With BEEF-vdW, we obtain for hexagonal ordered CuIn0.5Ga0.5O2 (P-6m2, #187) (remark: doubtful) a hole mass (harmonic mean over directions) of 3.271 m_e.
With vdW-DF3-opt1, we obtain for tetragonal MgZnC (P4222, #93) a hole mass (harmonic mean over directions) of 0.152 m_e and an energy relative to the F-43m order of 94.87 meV/atom.
Calculations on tetragonal CsLi2I3 (P-4m2, #115) with r2SCAN+SOC yield a hole mass (harmonic mean over directions) of 0.982 m_e.
Calculations on orthorhombic PbH3F (Pnma, #62) with rev-vdW-DF2 (remark: doubtful) yield a hole mass (harmonic mean over directions) of 7.589 m_e.
With PBEsol+D3(BJ), we obtain for alpha-cristobalite germanium dioxide (-2.4% uniaxial strain along [110]) a hole mass (harmonic mean over directions) of 2.437 m_e, an energy relative to the unstrained cell of 0.737 meV/atom and a uniaxial stress, positive in tension of -0.499 GPa.
With DFT-LDA, we obtain for rhombohedral Li2SiSeO6 (R3, #146) (on the lattice of Li2SiTeO6) a hole mass (harmonic mean over directions) of 2.648 m_e.
Calculations on orthorhombic NaSb3O4Br2 (Amm2, #38) with mTASK yield a hole mass (harmonic mean over directions) of 1.032 m_e.
With DFT-LDA, we obtain for a nanosheet of ordered PbS0.5Se0.5 (-1.6% biaxial strain in its plane) (remark: doubtful) a hole mass (harmonic mean over directions) of 0.129 m_e, an energy relative to the unstrained cell of 7.185 meV/atom and a mean in-plane stress, positive in tension of -1.617 N/m.
With GGA-PBEsol, we obtain for rhombohedral YIn3B4O12 (R32, #155) (at 16 GPa) (remark: doubtful) a hole mass (harmonic mean over directions) of 2.149 m_e.
Calculations on Li2ZnBr2I2 (P1) (+1% uniaxial strain along [010]) with r²SCAN yield a hole mass (harmonic mean over directions) of 1.212 m_e, an energy relative to the unstrained cell of 0.102 meV/atom and a uniaxial stress, positive in tension of 0.105 GPa.
Calculations on trigonal PbSnZnSe3 (P3m1, #156) with GLLB-SC yield a hole mass (harmonic mean over directions) of 0.604 m_e.
Calculations on α-nitrogen (Pa-3, #205) (at 0.5 GPa) with DFT-LDA (remark: doubtful) yield a hole mass (harmonic mean over directions) of 5.774 m_e.
Calculations on orthorhombic ScGaO3 (Pmn21, #31) with HSE (remark: doubtful) yield a hole mass (harmonic mean over directions) of 1.916 m_e.
Calculations on tetragonal RbBaCl3 (P4/mbm, #127) with r²SCAN (remark: doubtful: two programs disagree under PBEsol) yield a hole mass (harmonic mean over directions) of 2.794 m_e.
With r²SCAN, we obtain for tetragonal Zr3Pd4Sb2As2 (I-42m, #121) a hole mass (harmonic mean over directions) of 0.403 m_e.
Calculations on tetragonal LiBSe2 (I-42d, #122) (-0.5% uniaxial strain along [001]) with GGA-PBEsol yield a hole mass (harmonic mean over directions) of 0.363 m_e, a median energy of the optical transitions of 5.761 eV, an energy relative to the unstrained cell of 0.066 meV/atom and a uniaxial stress, positive in tension of -0.152 GPa.
Calculations on AgH4WNSe4 (I-4) with r2SCAN+D3(BJ) yield a hole mass (harmonic mean over directions) of 1.051 m_e and a median energy of the optical transitions of 3.986 eV.
Calculations on triclinic C9H8BrNS (P-1, #2) with r2SCAN+D3(BJ) (remark: doubtful) yield a hole mass (harmonic mean over directions) of 2.866 m_e.
With r²SCAN, we obtain for orthorhombic K2MnS2 (Ibam, #72) (+0.75% uniaxial strain along [100]) a hole mass (harmonic mean over directions) of 1.140 m_e, a largest spin moment on one atom of 4.344 μB, an energy relative to the unstrained cell of 0.087 meV/atom and a uniaxial stress, positive in tension of 0.172 GPa. In the lab, unstrained K2MnS2 (orthorhombic K2MnS2 type, Ibam) shows an ordered moment of 2.279 μB (single crystal, for Mn, 4 K, single-crystal neutron diffraction).
With HSE, we obtain for rhombohedral LuAlH6 (R-3m, #166) (at 8 GPa) (remark: doubtful) a hole mass (harmonic mean over directions) of 0.422 m_e.
Calculations on trigonal Cd5ZnSTe5 (P3m1, #156) with r2SCAN+SOC yield a hole mass (harmonic mean over directions) of 0.202 m_e.
With LDA (VWN), we obtain for rhombohedral LiCa2AgCl6 (R3, #146) a hole mass (harmonic mean over directions) of 3.230 m_e.
Calculations on monoclinic ordered AlSe0.5S0.5 (P21/m, #11) (on the lattice of Ga2SeS) with rev-vdW-DF2 yield a hole mass (harmonic mean over directions) of 0.476 m_e, a shear modulus (Hill average) of 20.35 GPa, a Young's modulus (Hill average) of 51.04 GPa and a Poisson's ratio (Hill average) of 0.254.
Calculations on MgLu2O4 (Cmce) with GGA-PBEsol (remark: doubtful) yield a hole mass (harmonic mean over directions) of 2.162 m_e.
With GAM, we obtain for rhombohedral CaTl2MoWO8 (R3m, #160) a hole mass (harmonic mean over directions) of 1.313 m_e.
Calculations on Na3Ba3Sb2Bi (P-62m) with GGA-PBEsol yield a hole mass (harmonic mean over directions) of 0.202 m_e.
With GGA-PBEsol, we obtain for pyrochlore lanthanum stannate (-2% uniaxial strain along [001]) a hole mass (harmonic mean over directions) of 0.995 m_e, an energy relative to the unstrained cell of 3.473 meV/atom and a uniaxial stress, positive in tension of -3.913 GPa.
Calculations on MgCd4S4Te (I-4m2) with r²SCAN (remark: doubtful) yield a hole mass (harmonic mean over directions) of 0.581 m_e.
Calculations on B2 cesium bromide with MS0 (remark: doubtful) yield a hole mass (harmonic mean over directions) of 1.461 m_e.
With r²SCAN, we obtain for tetragonal ordered CuIn0.5Ga0.5S2 (I-42m, #121) (at 6 GPa) a hole mass (harmonic mean over directions) of 0.395 m_e.
With rVV10, we obtain for chloranil (C6Cl4O2) (at 4.5 GPa) a hole mass (harmonic mean over directions) of 1.463 m_e.
With rev-vdW-DF2, we obtain for monoclinic ordered GeSe0.75Te0.25 (Pm, #6) (+1.6% uniaxial strain along [010]) a hole mass (harmonic mean over directions) of 0.324 m_e, an energy relative to the unstrained cell of 0.921 meV/atom and a uniaxial stress, positive in tension of 0.732 GPa.